Simulation summary

DFT-HSE06 run on CsKCu₂C₄ (cesium potassium copper carbide) (P4/mmm) finished: a-axis length = 4.633 Å, unit cell dimension c = 19.82 Å, mass density = 2.710 g/cm3, mean distance to the closest neighbouring atom = 1.918 Å, shortest Cs–neighbor distance in the first coordination shell = 3.334 Å, longest center-to-vertex distance in the Cs coordination polyhedron = 3.335 Å
DFT-r2SCAN run on Zr3O (P6322), at 5 GPa finished: a-axis length = 5.589 Å, unit cell dimension c = 5.141 Å, mass density = 6.918 g/cm3, mean distance to the closest neighbouring atom = 2.252 Å, shortest Zr–neighbor distance in the first coordination shell = 2.252 Å, longest center-to-vertex distance in the Zr coordination polyhedron = 2.252 Å [measured: Zr3O (P6322): a = 5.617, c = 5.185 Å (powder, doped, neutron diffraction)]
DFT-r2SCAN run on Au₃Cu intermetallic (Pmmn), -0.8% biaxial strain in the (001) plane finished: a-axis length = 4.654 Å, lattice constant b = 5.548 Å, unit cell dimension c = 4.982 Å, mass density = 16.90 g/cm3, mean distance to the closest neighbouring atom = 2.770 Å, shortest Cu–neighbor distance in the first coordination shell = 2.775 Å
DFT-r2SCAN run on NbIr₃ intermetallic (Pm-3m) finished: a-axis length = 3.899 Å, mass density = 18.75 g/cm3, mean distance to the closest neighbouring atom = 2.757 Å [measured: a = 3.893 Å (diffraction), density 18.8 g/cm³ (L12)]
DFT-HSE06 run on SrCaMgPAs (Cmc2₁), +2.4% biaxial strain in the (100) plane finished: a-axis length = 4.256 Å, lattice constant b = 17.02 Å, unit cell dimension c = 7.429 Å, mass density = 3.183 g/cm3, mean distance to the closest neighbouring atom = 2.779 Å, shortest Mg–neighbor distance in the first coordination shell = 2.557 Å
DFT-r2SCAN run on La₅Y₃Sb₈ (lanthanum yttrium antimonide) (R-3m) finished: a-axis length = 9.102 Å, unit cell dimension c = 22.26 Å, mass density = 6.037 g/cm3, mean distance to the closest neighbouring atom = 3.189 Å, shortest La–neighbor distance in the first coordination shell = 3.217 Å, longest center-to-vertex distance in the La coordination polyhedron = 3.273 Å
DFT-r2SCAN run on TaCu₆Al₅ intermetallic (Cmmm) finished: a-axis length = 4.073 Å, lattice constant b = 12.52 Å, unit cell dimension c = 6.295 Å, mass density = 7.215 g/cm3, mean distance to the closest neighbouring atom = 2.521 Å, shortest Ta–neighbor distance in the first coordination shell = 2.660 Å
DFT-PBEsol run on MnB₂ (manganese boride) (P6/mmm) finished: a-axis length = 2.987 Å, unit cell dimension c = 2.881 Å, mass density = 5.710 g/cm3, mean distance to the closest neighbouring atom = 1.899 Å [measured: a = 3.009, c = 3.039 Å, density 5.344 g/cm³ (X-ray)]
DFT-r2SCAN run on CaLaPd₂As₂ (calcium lanthanum palladium arsenide) (P-3m1), -0.75% biaxial strain in the (0001) plane finished: a-axis length = 4.280 Å, unit cell dimension c = 8.210 Å, mass density = 6.905 g/cm3, mean distance to the closest neighbouring atom = 2.710 Å, shortest Ca–neighbor distance in the first coordination shell = 3.166 Å, longest center-to-vertex distance in the Ca coordination polyhedron = 3.221 Å
DFT-PBEsol run on Pd₃CoPtNi₅ intermetallic (Pm), +3% biaxial strain in the (001) plane finished: a-axis length = 6.531 Å, lattice constant b = 2.708 Å, unit cell dimension c = 7.307 Å, mass density = 11.40 g/cm3, mean distance to the closest neighbouring atom = 2.510 Å, shortest Ni–neighbor distance in the first coordination shell = 2.440 Å
r2SCAN+D3(BJ) run on Ta₃ReS₈ (tantalum rhenium sulfide) (P-6m2), +3% biaxial strain in the (0001) plane finished: a-axis length = 3.404 Å, unit cell dimension c = 24.07 Å, mass density = 6.774 g/cm3, mean distance to the closest neighbouring atom = 2.470 Å, shortest Ta–neighbor distance in the first coordination shell = 2.483 Å, longest center-to-vertex distance in the Ta coordination polyhedron = 2.493 Å
DFT-r2SCAN run on Ta₆PdPt intermetallic (Pm-3) finished: a-axis length = 5.169 Å, mass density = 16.68 g/cm3, mean distance to the closest neighbouring atom = 2.658 Å, shortest Pt–neighbor distance in the first coordination shell = 2.889 Å, longest center-to-vertex distance in the Pt coordination polyhedron = 2.889 Å
DFT-HSE06 run on BaHfSb₂O₈ (C2/m), +0.75% biaxial strain in the (001) plane finished: a-axis length = 8.944 Å, lattice constant b = 5.970 Å, unit cell dimension c = 7.965 Å, mass density = 5.370 g/cm3, mean distance to the closest neighbouring atom = 1.952 Å, shortest Hf–neighbor distance in the first coordination shell = 2.022 Å
DFT-r2SCAN run on primitive-mixed CuAu Cu₂ZnSnS₄ finished: a-axis length = 5.404 Å, unit cell dimension c = 5.423 Å, mass density = 4.608 g/cm3, mean distance to the closest neighbouring atom = 2.320 Å [measured: Cu2ZnSnS4 (tetragonal, I-4): density 4.6 g/cm³]
DFT-HSE06 run on Na₃Mn₂BiO₆ (sodium manganese bismuth oxide) (C2/m) finished: a-axis length = 5.816 Å, lattice constant b = 9.303 Å, unit cell dimension c = 5.880 Å, mass density = 5.433 g/cm3, mean distance to the closest neighbouring atom = 2.067 Å, β (conventional cell) = 111.6 deg
DFT-HSE06 run on KYO2 (P63/mmc), at 10 GPa finished: a-axis length = 3.360 Å, unit cell dimension c = 11.94 Å, mass density = 4.554 g/cm3, mean distance to the closest neighbouring atom = 2.358 Å, average distance from the Y site to its 6 nearest neighbors = 2.253 Å
DFT-r2SCAN run on Ga₂AlN₂P (P3m1) finished: a-axis length = 3.363 Å, unit cell dimension c = 8.458 Å, mass density = 4.520 g/cm3, mean distance to the closest neighbouring atom = 2.018 Å, shortest Ga–neighbor distance in the first coordination shell = 1.959 Å, longest center-to-vertex distance in the Ga coordination polyhedron = 2.025 Å
DFT-r2SCAN run on PdPt₃Se₈ (palladium platinum selenide) (R-3), +2.4% biaxial strain in the (0001) plane finished: a-axis length = 8.994 Å, unit cell dimension c = 10.38 Å, mass density = 9.069 g/cm3, mean distance to the closest neighbouring atom = 2.550 Å, shortest Se–neighbor distance in the first coordination shell = 2.527 Å, longest center-to-vertex distance in the Se coordination polyhedron = 2.787 Å
DFT-HSE06 run on Pb₄SnS₃Se₂ (I4/mmm), -2% uniaxial strain along [110] finished: a-axis length = 4.221 Å, unit cell dimension c = 30.17 Å, mass density = 7.426 g/cm3, mean distance to the closest neighbouring atom = 2.944 Å, shortest Sn–neighbor distance in the first coordination shell = 2.951 Å, longest center-to-vertex distance in the Sn coordination polyhedron = 3.017 Å
rev-vdW-DF2 run on WS3 (Pbcn), at 1 GPa finished: a-axis length = 8.255 Å, lattice constant b = 10.92 Å, unit cell dimension c = 8.251 Å, mass density = 5.003 g/cm3, mean distance to the closest neighbouring atom = 2.210 Å, shortest S–neighbor distance in the first coordination shell = 2.122 Å
DFT-r2SCAN run on Tl5Br4I (C2/m), -1.5% biaxial strain in the (001) plane finished: a-axis length = 15.56 Å, lattice constant b = 4.712 Å, unit cell dimension c = 11.96 Å, mass density = 6.420 g/cm3, mean distance to the closest neighbouring atom = 3.329 Å, shortest Tl–neighbor distance in the first coordination shell = 3.306 Å
DFT-r2SCAN run on Ta₅W₄Mo intermetallic (P4/mmm) finished: a-axis length = 3.223 Å, unit cell dimension c = 16.12 Å, mass density = 17.21 g/cm3, mean distance to the closest neighbouring atom = 2.789 Å
DFT-r2SCAN run on HfZr₂TiN₂ (hafnium zirconium titanium nitride) (Amm2) finished: a-axis length = 3.222 Å, lattice constant b = 7.677 Å, unit cell dimension c = 7.268 Å, mass density = 8.070 g/cm3, mean distance to the closest neighbouring atom = 2.183 Å
DFT-r2SCAN run on Sr₄Zr₃O₁₀ (strontium zirconium oxide) (I4/mmm) finished: a-axis length = 4.145 Å, unit cell dimension c = 29.27 Å, mass density = 5.177 g/cm3, mean distance to the closest neighbouring atom = 2.211 Å, shortest Zr–neighbor distance in the first coordination shell = 2.073 Å, longest center-to-vertex distance in the Zr coordination polyhedron = 2.103 Å
DFT-PBEsol run on ZrNbMn₄ intermetallic (F-43m), spins up-up-down-down finished: a-axis length = 6.819 Å, mass density = 8.460 g/cm3, mean distance to the closest neighbouring atom = 2.548 Å
DFT-r2SCAN run on RuPd₃ intermetallic (Pm-3m) finished: a-axis length = 3.877 Å, mass density = 11.98 g/cm3, mean distance to the closest neighbouring atom = 2.741 Å
DFT-r2SCAN run on Cr3C2 (Cmcm) finished: a-axis length = 2.812 Å, lattice constant b = 9.171 Å, unit cell dimension c = 6.837 Å, mass density = 6.781 g/cm3, mean distance to the closest neighbouring atom = 1.952 Å, shortest Cr–neighbor distance in the first coordination shell = 1.930 Å [measured: Cr3C2 (D5_10 type, Pnma): density 6.7 g/cm³ (X-ray)]
DFT-r2SCAN run on Nb6MoRu (Pmmm) finished: a-axis length = 3.239 Å, lattice constant b = 6.451 Å, unit cell dimension c = 6.527 Å, mass density = 9.188 g/cm3, mean distance to the closest neighbouring atom = 2.793 Å
r2SCAN+D3(BJ) run on C8H18N2O4 (C2/m), at 1.5 GPa finished: a-axis length = 13.29 Å, unit cell dimension c = 5.620 Å, mass density = 1.454 g/cm3, mean distance to the closest neighbouring atom = 1.116 Å, shortest H–neighbor distance in the first coordination shell = 1.059 Å, longest center-to-vertex distance in the H coordination polyhedron = 1.091 Å [measured: C8H18N2O4 (C2/m): a = 13.17, b = 7.182, c = 5.798 Å (single crystal, 298 K, single-crystal X-ray diffraction, on the paper's own axes)]
DFT-r2SCAN run on Cd₅HgS₅Te (P3m1), at 8 GPa finished: a-axis length = 4.091 Å, unit cell dimension c = 20.04 Å, mass density = 6.005 g/cm3, mean distance to the closest neighbouring atom = 2.486 Å, shortest S–neighbor distance in the first coordination shell = 2.442 Å, longest center-to-vertex distance in the S coordination polyhedron = 2.494 Å
DFT-r2SCAN run on hexagonal Ni₃In, -1.6% uniaxial strain along [0001] finished: a-axis length = 5.314 Å, unit cell dimension c = 4.118 Å, mass density = 9.593 g/cm3, mean distance to the closest neighbouring atom = 2.516 Å, shortest Ni–neighbor distance in the first coordination shell = 2.478 Å, longest center-to-vertex distance in the Ni coordination polyhedron = 2.836 Å [measured: unstrained Ni3In (P63/mmc): a = 5.332, c = 4.234 Å]
DFT-r2SCAN run on WV3O8 (Cmmm), -1% biaxial strain in the (001) plane finished: a-axis length = 6.410 Å, lattice constant b = 6.501 Å, unit cell dimension c = 5.889 Å, mass density = 6.288 g/cm3, mean distance to the closest neighbouring atom = 1.917 Å, shortest W–neighbor distance in the first coordination shell = 1.926 Å